Simulation summary

| Compound | Space group | Case | Method | Remark | Result | expt. |
|---|---|---|---|---|---|---|
| MgAgHf2Zr2Pd2 | P4mm | 3 + 3 superlattice | DFT (PBEsol) | - | formation energy from the elements -0.4 eV per atom | - |
| TaTiW2 | Pmma, #51 | 2/2 superlattice | r2SCAN meta-GGA | - | mass per unit volume 15.07 g/cc; avg. NN distance rNN 2.744 angstrom; a 4.522 angstrom; unit cell dimension b 3.213 angstrom; lattice parameter c 9.050 angstrom; average nearest-neighbor distance around Ti (CN = 8) 2.766 angstrom | - |
| SnO2 | P42/nmc | - | HSE06 hybrid DFT | doubtful: two programs disagree under PBEsol | calculated VBM–CBM gap 2.7 eV | SnO2 (P42/mnm): band gap 3.6 eV (300 K, optical) |
| Ga2BiSb | P-4m2, #115 | 4/4 superlattice | r2SCAN meta-GGA | - | mass per unit volume 6.417 g/cc; avg. NN distance rNN 2.699 angstrom; a 4.419 angstrom; lattice parameter c 24.92 angstrom; average nearest-neighbor distance around Sb (CN = 4) 2.675 angstrom; average nearest-neighbor distance around Bi (CN = 4) 2.732 angstrom | - |
| CaCe3Se4 | Cmmm, #65 | - | DFT (PBEsol) | - | formation energy from the elements -1.8 eV per atom | - |
| MgSnSe2 | P4/nmm, #129 | 2/2 superlattice | DFT (PBEsol) | - | mass per unit volume 5.248 g/cc; avg. NN distance rNN 2.724 angstrom; a 4.089 angstrom; lattice parameter c 11.39 angstrom; average nearest-neighbor distance around Sn (CN = 6) 2.934 angstrom; average nearest-neighbor distance around Mg (CN = 6) 2.822 angstrom | - |
| CrHfCN | I-4m2 | 1 + 1 superlattice | HSEsol | - | calculated VBM–CBM gap 0.0 eV | - |
| CsRbBr2Cl4 | R-3m, #166 | 1/1 superlattice | HSE06 hybrid DFT | - | calculated VBM–CBM gap 3.8 eV | - |